At the SevenNet-0 (machine-learned potential) level, HfMo<sub>3</sub>N<sub>4</sub> (P2/m, No. 10) (shear strain of +6.75% between the [001] and [010] directions) shows an energy relative to the unstrained cell of 16.50 meV/atom and a shear stress of 7.492 GPa.

According to DFT (PBE), a two-dimensional crystal of HfPtZr<sub>2</sub>Te<sub>8</sub> has an energy of formation of -0.65 eV/atom.

At the PET-OMat-S (machine-learned potential) level, Hf<sub>5</sub>CN<sub>4</sub> (R-3m, No. 166) shows a bulk modulus of 249 GPa.

At the DFT (PBE) level, CdHgZn<sub>2</sub>S<sub>4</sub> (P3m1, No. 156) (ε<sub>biax</sub> = -1% in the (0001) plane) shows a lattice constant a of 3.975 Å, a lattice constant c of 13.42 Å, a density of 5.173 g/cm³, a mean distance to the nearest neighbour of 2.428 Å, a shortest distance from Cd to its first shell of neighbours of 2.518 Å and a longest distance from Cd to its first shell of neighbours of 2.540 Å.

According to DFT (PBE), GeSiO<sub>4</sub> (P-3m1, No. 164) has a mean electron mass of 0.47 m_e.

At the DFT (PBEsol) level, HfTiO<sub>4</sub> (Pmn2<sub>1</sub>, No. 31) (ε<sub>biax</sub> = +0.75% in the (001) plane) shows a volume of 18.6 Å³/atom.

At the PBE+D3(BJ) level, InGaS<sub>2</sub> (P-6m2, No. 187) (-2.25% strain applied along the [1-100] axis) shows a mean transverse strain of 0.560 %.

At the DFT-LDA level, BaCaF<sub>2</sub>Cl<sub>2</sub> (P4mm, No. 99) (+1.6% strain applied along the [001] axis) (remark: without LO-TO splitting) shows a top optical phonon of 322 cm-1.

According to HSE06 hybrid DFT, a sheet of SnSb2Te4 (+1.6% biaxial strain in its plane) has a calculated smallest direct gap of 1.030 eV.

According to DFT (PBEsol), hexagonal CrSi<sub>2</sub> (+1.2% strain applied along the [0001] axis) has a hole mass (harmonic mean over directions) of 1.070 m_e, an energy relative to the unstrained cell of 1.964 meV/atom and a uniaxial stress, positive in tension of 4.464 GPa. Experiment gives unstrained CrSi2 (C40, P6222) a hole mass of 5 m_e (density-of-states, approximate).

At the MACE-MPA-0 (machine-learned potential) level, In3O4 (Fd-3m) (remark: without LO-TO splitting) shows a top optical phonon of 440 cm-1.

According to WC, FeNi (Pm-3m, No. 221) has a net moment of 1.73 μB/atom. When Fe0.5Ni0.5 (alloy, Fm-3m) is measured, the saturation moment per atom is 1.56 μB (single crystal, 300 K, disordered, volume magnetization).

At the DFT (PBE) level, ZrN (Fm-3m) (on the lattice of TiN) shows a density of states within about 0.2 eV of the Fermi level of 0.264 states/eV per atom, a mean Fermi velocity of 12.01 10⁵ m/s, a shear modulus (Hill average) of 247.3 GPa, a Young's modulus (Hill average) of 654.9 GPa, an elastic constant C11 of 1388 GPa and an elastic constant C12 of 234.9 GPa. Experimentally, unstrained ZrN (NaCl type, Fm-3m) has a shear modulus of 159 GPa. Experimentally, unstrained ZrN (fcc, Fm-3m) has a Young's modulus of 510 GPa.

According to HSE06 hybrid DFT, Cs2MoNaF6 (Fm-3m) has a net moment of 0.30 μB/atom.

At the DFT (PBEsol) level, W<sub>2</sub>ReO<sub>9</sub> (P-3m1, No. 164) (ε<sub>biax</sub> = +0.8% in the (0001) plane) shows a lattice constant a of 5.410 Å, a lattice constant c of 6.506 Å, a density of 7.028 g/cm³, a mean distance to the nearest neighbour of 1.890 Å, a shortest distance from O to its first shell of neighbours of 1.883 Å and a longest distance from O to its first shell of neighbours of 1.922 Å.

According to PET-OMAD-S (machine-learned potential), NbSiC2 (P63mc) has a volume of 12.2 Å³/atom.

According to RPBE, SrFeCO<sub>2</sub> (P4/mmm, No. 123) has an energy of formation of -0.69 eV/atom.

According to SCAN, Sn<sub>2</sub>Si<sub>3</sub>Ge<sub>5</sub> (I-4m2, No. 119) has an energy of formation of 0.09 eV/atom.

At the DFT (PBE) level, a sheet of MnFeP2Se6 shows a mean distance to the nearest neighbour of 2.309 Å, a height between the outermost atoms of 3.168 Å, a lattice constant a of 6.222 Å and a mean distance from the Se site to its 3 nearest neighbours of 2.463 Å.

At the DFT (PBE) level, Y<sub>2</sub>RhZn (P4/mmm, No. 123) (ε<sub>biax</sub> = -3% in the (001) plane) (remark: without LO-TO splitting) shows a top optical phonon of 172 cm-1.

According to DFT (PBE), MnCoSn2O6 (R3) (-1.5% biaxial strain in the (0001) plane) (remark: not the ground state) has a net moment of 0.79 μB/atom.

At the DFT (PBEsol) level, Si<sub>2</sub>C<sub>3</sub> (I-4m2, No. 119) (-1.2% strain applied along the [001] axis) (remark: doubtful) shows a hole mass (harmonic mean over directions) of 0.657 m_e.

At the HSE06@PBE level, SnGe<sub>3</sub>Br<sub>8</sub> (P-6m2, No. 187) (ε<sub>biax</sub> = -1.5% in the (0001) plane) shows a calculated smallest direct gap of 2.807 eV.

At the PBEsol+D3 level, Ga<sub>6</sub>P<sub>5</sub>As (P3m1, No. 156) shows an energy of formation of -0.36 eV/atom.

At the HSE06@PBE level, NaInS2 (R-3m) (+2% biaxial strain in the (0001) plane) shows a calculated smallest direct gap of 2.974 eV.

According to LAK, wurtzite SiGe (P6<sub>3</sub>mc, No. 186) has a calculated band gap of 1.06 eV. As measured, Si0.5Ge0.5 (alloy, amorphous) has an optical gap of 1.45 eV (film, hydrogenated a-Si,Ge:H, about 50 at.% Ge, glow discharge, Tauc plot).

According to GFN1-xTB (tight binding), rock-salt TiC has a volume of 9.8 Å³/atom. In experiments on it, the volume is 10.13 Å³/atom (diffraction).

At the DFT (PBE) level, La<sub>2</sub>SSe<sub>2</sub> (P-6m2, No. 187) (remark: doubtful) shows a mean electron mass of 0.90 m_e.

At the r2SCAN meta-GGA level, rhombohedral Sb (-2.25% biaxial strain parallel to (10-10), zero out-of-plane strain) shows a calculated band gap of 0.00 eV. As measured, unstrained Sb (amorphous) has a band gap of 0.1 eV.

According to PET-OMat-S (machine-learned potential), CoCu5Sn6 (P-3m1) has a lowest optical phonon at the zone centre (negative if imaginary) of 46.38 cm⁻¹.

At the DFT (PBEsol) level, TiNbRu<sub>2</sub> (P4/mmm, No. 123) (-2.25% strain applied along the [110] axis) shows a lattice constant a of 3.032 Å, a lattice constant c of 6.374 Å, a density of 9.722 g/cm³, a mean distance to the nearest neighbour of 2.618 Å, a shortest distance from Nb to its first shell of neighbours of 2.705 Å and a longest distance from Nb to its first shell of neighbours of 3.187 Å.

According to WC, VC (P-6m2) (-1% biaxial strain in the (0001) plane) has a lowest optical phonon at the zone centre (negative if imaginary) of 509.4 cm⁻¹.